Sb2SeTe2 [P-1], 2D sheet, 1 layer
functional: HSE06+D3
calculated band gap: 1.02 eV
observed: bulk Sb2SeTe2 (alloy, R-3m): band gap 0.38 eV (4.2 K, infrared transmission)

VMo4(100) surface [C2/m], 6.3 Å film
functional: WC
remark: doubtful: it includes the strain energy of another functional's geometry
surface energy: 3.25 J/m²

Ba4Ga3Ge [Pmm2], neutral point defect Ge_Ga (site 2 of 3), 32-atom cell, from the pure elements
functional: HSE06 hybrid DFT
remark: doubtful: it includes the strain energy of another functional's geometry
formation energy: -0.51 eV

Mg2Sc2Pd3Pt9 [I4/mmm]
functional: DFT (PBEsol)
calculated band gap: 0.00 eV

HfZrPd2Ge2 [Pmn21]
functional: GAM
bulk modulus: 148 GPa

wurtzite-stannite MgCu2SiSe4
functional: DD-RSH-CAM
calculated widest gap near the Fermi level: 2.699 eV
calculated gap between filled and empty levels: 2.699 eV

Mo3S4 [R-3], point defect B_S (4-fold site), 1 in 16
functional: SCAN+rVV10
calculated gap between filled and empty levels: 0.000 eV

Ce2S3(001) surface [Pnma], 7.6 Å film
functional: MACE-MPA-0 (machine-learned potential)
surface energy: 0.92 J/m²

ScHf2Co4Si4 [C2/m]
functional: AM05
density of states within about 0.4 eV of the Fermi level: 0.645 states/eV per atom

rhombohedral Sb2Te3 [R-3m], Ga substituting for Sb, 1 in 14
functional: optB88-vdW
remark: doubtful: it includes the strain energy of another functional's geometry
substitution energy: 0.06 eV

SrCaBi2O6 [R3]
functional: r2SCAN meta-GGA
Poisson's ratio (Hill average): 0.316
longitudinal speed of sound in a polycrystal: 5.055 km/s
transverse speed of sound in a polycrystal: 2.624 km/s
elastic Debye temperature: 350.9 K

AgNi2VS4 [P-42m], point defect Sn_V, 1 in 4
functional: PBEsol+DMFT
largest lasting moment of a d shell in the paramagnet: 0.684 μB
largest instantaneous moment of a d shell: 1.762 μB

TaCuGe2 [P4/nmm], neutral point defect V_Ta, 32-atom cell
functional: HSE06 hybrid DFT
density of states within about 0.4 eV of the Fermi level: 0.210 states/eV per atom

CaMgS2 [Cmcm]
functional: PBEsol+D3(BJ)
hole mass (harmonic mean over directions): 0.505 m_e

Ca8Y [I4/mmm]
functional: r2SCAN+SOC
density of states within about 0.2 eV of the Fermi level: 1.198 states/eV per atom

Cd4Se3Te [Pm], neutral Te-on-Cd antisite (site 3 of 4), 32-atom cell
functional: DD-r2SCANH
calculated widest gap near the Fermi level: 1.051 eV
calculated gap between filled and empty levels: 1.051 eV
net spin moment of the cell: 2 μB
largest spin moment on one atom: 0.655 μB